First-principles data

tungstenite (WS2) in P6_3/mmc was studied in r2SCAN+rVV10, where its calculated band gap equals 1.14 eV. As measured, it has a band gap of 1.49 eV (scanning tunnelling spectroscopy).

Within WC, RbLiBr2 in Immm (+1.5% uniaxial deformation along [100], cell otherwise fixed) is found to have a calculated band gap of 4.10 eV.

V4In3 in P6/mmm was studied in GGA-PBEsol (remark: not the ground state; doubtful), where its calculated band gap equals 0.00 eV.

Within r2SCANh, MgPbP2 in I-42d (fixed MgGeP2 cell) is found to have a calculated band gap of 1.46 eV.

Within HISS, CuSnSb2 in Cmmm is found to have a calculated band gap of 0.00 eV.

Within r²SCAN, In2BiAs in I-42d is found to have a calculated band gap of 0.00 eV.

CsBrF6 in R-3m (under biaxial strain of +0.75% in the (11-20) plane) was studied in HISS+SOC, where its calculated band gap equals 5.66 eV.

Within HISS, BaRhAsO6 in P312 is found to have a calculated band gap of 2.41 eV.

Rb2TeO3 in P321 (under biaxial strain of +0.75% in the (0001) plane) was studied in r²SCAN, where its calculated band gap equals 3.89 eV.

Ga4P2AsSb in P3m1 (+2% uniaxial strain along [1-100], other dimensions held) was studied in CAM-B3LYP, where its calculated band gap equals 2.59 eV.

Within HSE, Sn2Cd3Se2Te3 in R3m (on the lattice of Sn2Ge3Se2Te3) is found to have a calculated band gap of 0.00 eV.

CdHgZnSe3 in Imm2 was studied in HSE, where its calculated band gap equals 1.06 eV.

Cu2Ga2SO3 in Cm (on the lattice of Cu2In2SO3) was studied in HSE, where its calculated band gap equals 1.58 eV.

InAl2NAs2 in Cm (fixed InAl2NSb2 cell) was studied in r2SCAN+SOC, where its calculated band gap equals 0.00 eV.

Within HSE, SrLaAg2Sb2 in P-3m1 (fixed SrLaPd2Sb2 cell) is found to have a calculated band gap of 0.00 eV.

TiPtZn in P4mm was studied in HISS, where its calculated band gap equals 0.00 eV.

GaAl3SbAs3 in R3m was studied in HSE, where its calculated band gap equals 1.10 eV.

Na2SrPbBr6 in R3 was studied in TASK, where its calculated band gap equals 5.56 eV.

Ba2HgTe2F2 in P-4m2 was studied in PBE0, where its calculated band gap equals 2.56 eV.

Within WC, Sc2InAl3N6 in P-3m1 is found to have a calculated band gap of 1.13 eV.

Sr3Lu2O5Te in P4/mmm was studied in r2SCANh, where its calculated band gap equals 3.24 eV.

Within HSE, Ca2Zr3O8 in C2/m is found to have a calculated band gap of 5.46 eV.

MgTaSb in P4/nmm was studied in HSE, where its calculated band gap equals 0.00 eV.

Pd2CuAgSn8 in I4/mmm was studied in rev-vdW-DF2, where its calculated band gap equals 0.00 eV.

Within HSE, Cs2InGaSe4 in C2 is found to have a calculated band gap of 3.24 eV.

BaTlSb in Cmc2_1 was studied in HISS+SOC, where its calculated band gap equals 0.92 eV.

RbNaCdSnS4 in I-4 was studied in revPBE0+SOC, where its calculated band gap equals 3.79 eV.

MgCd2HgSe4 in P3m1 was studied in r2SCAN-L, where its calculated band gap equals 0.56 eV.

HfTiSe4 in Pmn2_1 (fixed HfTiS4 cell) was studied in WC, where its calculated band gap equals 0.00 eV.

Within r2SCAN+D3(BJ), AlBP2 in P3m1 (+1% uniaxial strain along [1-100]) is found to have a calculated band gap of 0.72 eV.

Within DD-RSH-CAM, Cs2ZrBr5I in I4mm (under biaxial strain of -1.6% in the (100) plane) is found to have a calculated band gap of 4.59 eV.

CdHgZn3Te5 in R3m was studied in TPSSh, where its calculated band gap equals 1.09 eV.